Computed values

DFT (PBEsol) gives Ce2InO2 (I4/mmm) a calculated band gap of 0.00 eV. MACE-MPA-0 (machine-learned potential) predicts that O3SbSc (R-3) (remark: doubtful: it relaxed to a cell whose proportions differ from the given one's by over 8%) has a bulk modulus of 55 GPa. PW91 gives Al2NiTa (I4/mmm) (using the TaNiGa2 cell parameters) a magnetic moment of 0.00 μB/atom. DFT (PBEsol) gives In4Se3 (Pnnm) (+2.4% biaxial strain in the (001) plane) a volume of 27.8 Å³/atom. DFT (PBE) gives GeN2OSi (Cc) (+2% axial strain in the [100] direction) a longest distance from Ge to its first shell of neighbours of 1.850 Å and a mean transverse strain of -0.429 %. DFT (PBE) gives B2 RuTi a density of states within about 0.2 eV of the Fermi level of 0.259 states/eV per atom, a mean Fermi velocity of 7.054 10⁵ m/s, a Drude plasma energy (mean over directions) of 4.766 eV and a resistivity times mean free path, ρλ (mean over directions) of 15.22 10⁻¹⁶ Ω m². r2SCAN meta-GGA predicts that stannite CuGaS4Zn2 (-1% axial strain in the [001] direction) has a static dielectric constant of 9.0. DFT-LDA predicts that hexagonal-diamond germanium ((0001) in-plane biaxial strain of +2.4%) has a lowest optical phonon at the zone centre (negative if imaginary) of 55.23 cm⁻¹. PET-OMAD-S (machine-learned potential) predicts that fcc aluminum ([111] axis strained by +2%, remaining dimensions unchanged) has an energy relative to the unstrained cell of 2.623 meV/atom and a uniaxial stress, positive in tension of 2.481 GPa. DFT (PBEsol) gives Cd4Mg4SeTe7 (P3m1) an electron effective mass of 0.11 m_e. revTPSS gives SrPbTiSnO6 (P4mm) (remark: doubtful) a hole mass (harmonic mean over directions) of 1.367 m_e. CHGNet 0.3.0 (machine-learned potential) gives GeSiTi (F222) (-3% axial strain in the [100] direction) an energy relative to the unstrained cell of 4.178 meV/atom and a uniaxial stress, positive in tension of -3.077 GPa. HSE06@PBE gives TlGaSeTe (Fmmm) (+0.8% uniaxial strain along [100]) (remark: doubtful: the k-points may have missed a band edge, or a crossing of bands) a calculated band gap of 0.65 eV. r2SCAN meta-GGA gives S2SeTeZn4 (P1) (P1 ordered phase, 58% dissimilar pairs) a calculated band gap of 1.28 eV. DFT-LDA predicts that Br3Cl3Cs2Cu2 (Cm) (remark: doubtful: it includes the strain energy of another functional's geometry) has a formation energy of -1.30 eV/atom. DFT (PBEsol) gives Cd2MgO6Zn3 (Cm) (at 10 GPa) a volume of 12.3 Å³/atom. r2SCAN meta-GGA gives Cl6Cs2InLi (R-3m) ((0001) in-plane biaxial strain of +0.8%) a strain normal to the (0001) plane of -0.437 %. HSE06@PBE predicts that Ga2AlN3 (Imm2) has a calculated smallest direct gap of 3.556 eV. In experiments on Ga2AlN3 (alloy, P63mc), the band gap is 4.09 eV (film, photoluminescence peak). DFT (PBEsol) predicts that NbP3Ta2 (Amm2) has a formation energy of -1.05 eV/atom. DFT (PBE) predicts that GeIr2Pd2Si (P3m1) ((10-10) in-plane biaxial strain of +1%) has a density of states within about 0.2 eV of the Fermi level of 0.549 states/eV per atom, an energy relative to the unstrained cell of 1.333 meV/atom and a mean in-plane stress, positive in tension of 1.459 GPa. vdW-DF predicts that ZrTaCSi (R3m) has a density of states within about 0.2 eV of the Fermi level of 0.642 states/eV per atom and a mean Fermi velocity of 3.981 10⁵ m/s. r²SCAN+rVV10 predicts that AlInN3Y (P3m1) has a hole mass (harmonic mean over directions) of 0.693 m_e, a shear modulus (Hill average) of 98.32 GPa, a Young's modulus (Hill average) of 253.3 GPa, an elastic constant C11 of 343.0 GPa and an elastic constant C12 of 150.8 GPa. DFT (PBEsol) gives Re4As6S3 (R3m) (+2% uniaxial strain along [11-20]) an energy relative to the unstrained cell of 3.384 meV/atom and a uniaxial stress, positive in tension of 3.009 GPa. DFT (PBE) predicts that AuCoGeSi (Pmn2_1) ((010) in-plane biaxial strain of -2.4%) has a density of states within about 0.2 eV of the Fermi level of 0.372 states/eV per atom.